Computed values

crystal & space group & method & remark & result & experiment \\
\hline
BeSSe4 & I-4 & GGA-PBE & doubtful: it includes the strain energy of another functional's geometry & E$_{f}$ 0.1 eV per atom & - \\
BPS$_{4}$ (boron thiophosphate) & I$\bar{4}$ & GGA-PBEsol & - & C$_{13}$ 36.26 GPa; C$_{33}$ 68.18 GPa; C$_{44}$ 45.94 GPa; VRH Poisson's ratio 0.209; aggregate compressional wave velocity V$_{P}$ 5.504 km s⁻¹; polycrystalline transverse sound velocity 3.340 km s⁻¹ & - \\
CsO$_{3}$Br & R3m & HSE & - & calculated bandgap 5.7 eV & - \\
C49 titanium disilicide & Cmcm & GGA-PBEsol & - & volume per atom 14 Å3/atom & TiSi2 (Fddd): volume = 14.14 Å³/atom (diffraction) \\